First-principles data

Crystal & Space group & System & Method & Remark & VBM depth below vacuum [eV] & observed \\
\hline
AcOH & R-3m & (10-10)-oriented surface, t_film = 7.2 Å & BEEF-vdW & - & 4.66 & - \\
In2Po5 & - & sheet & BEEF-vdW & - & 4.79 & - \\
zinc-blende InP & F-43m & (110) surface, 10.4 Å film & r²SCAN & - & 5.40 & ionisation energy = 5.69 eV ((110) face, photoelectric threshold) \\
RbTiSe2 & C2/c & (001) surface, 8.3 Å film & r²SCAN & - & 4.30 & - \\
nickel dioxide & - & substitutional S on the O site in a sheet, substitution level 1/24 & HISS & doubtful & 9.69 & - \\
YZnPS & R-3m & sheet, 1 layer & HSE06+D3 & - & 6.73 & - \\
ScBiSe3 & P21/m & (100)-oriented surface, t_film = 13.0 Å & BEEF-vdW & - & 6.29 & - \\
ordered Ge0.25Si0.75 & P-4m2 & (100)-oriented surface, H-capped slab of thickness 5.8 Å & HSEsol & - & 5.16 & - \\
BaCa2Br6 & P-31m & (11-20)-oriented surface, t_film = 3.7 Å & r²SCAN & - & 7.04 & - \\
RbAgS3 & - & slab cut parallel to the (001) plane, ~10 Å thick, indexed on the ordered crystal's axes & vdW-DF2 & - & 5.01 & - \\
2H-CdI2 & P-3m1 & sheet, 3 layers & r²SCAN & - & 6.59 & - \\
HfTiS2Se2 & Pm & sheet, 1 layer & HSE06+D3 & - & 5.99 & - \\
RbFeO6I & P312 & (11-20)-oriented surface, t_film = 5.0 Å & r²SCAN & - & 7.04 & - \\
MgAg2SiS4 & I-42m & (100) surface, 5.5 Å film & r²SCAN & - & 5.97 & - \\
orthorhombic KCNS & - & (010)-oriented surface, t_film = 6.6 Å & PBEsol & - & 6.17 & - \\
LiErS2 & R-3m & (11-20)-oriented surface, t_film = 3.9 Å & PBEsol & - & 5.40 & - \\
CsInBr2 & C2/c & (001)-oriented surface, t_film = 13.3 Å & r²SCAN & - & 4.60 & - \\
CdGaNO & Pca21 & (010)-oriented surface, t_film = 13.8 Å & HISS & - & 5.71 & - \\
HgZn2Te3 & P3m1 & (11-20)-oriented surface, t_film = 4.4 Å & r²SCAN & - & 5.51 & - \\
CsLiPbSe2 & C2/m & (001)-oriented surface, t_film = 9.8 Å & PBEsol & - & 3.81 & - \\
AgCuIn2Se4 & I-42m & (100) surface, 11.8 Å film & r2SCAN+D3(BJ) & - & 5.73 & - \\
Bi2STeI2 & - & 2D form & BLYP & doubtful & 5.91 & - \\
In5N4P & R3m & (11-20) surface, 3.6 Å film & r2SCAN+D4+SOC & - & 5.52 & - \\
PbCd3Se2Te2 & Amm2 & (010)-oriented surface, t_film = 10.1 Å & LDA & - & 5.35 & - \\
SrCaMgAsSb & Cmc21 & (100) surface, 9.0 Å film & vdW-DF3-opt2 & - & 3.93 & - \\
Al2Te5 & C2/m & 2D form, 3 monolayers & HISS+SOC & - & 5.31 & - \\
ordered GeS0.5Se0.5 & P21/c & 2D form, thickness 1 layer & HSE12 & - & 5.11 & GeS0.5Se0.5 (alloy, Pnma): ionisation energy = 5.6 eV (XPS) \\
Cd2HgTe3 & - & slab cut parallel to the (100) plane, ~14 Å slab cut parallel to {11-20} of the hexagonal parent structure, with S occupying the outermost Te sites & HLE16 & - & 6.92 & - \\
LaOH & R-3m & (11-20)-oriented surface, t_film = 10.0 Å & TASK & - & 3.97 & - \\
Cs5CuSb2 & R-3m & (11-20)-oriented surface, t_film = 15.9 Å & LDA & - & 1.61 & - \\
Cs2RbGaF6 & Fm-3m & (110)-oriented surface, t_film = 9.7 Å & r2SCAN+rVV10+SOC & - & 7.34 & - \\
Cs3CoH6 & Fm-3m & (110) surface, 9.3 Å film & PBEsol & - & 2.46 & - \\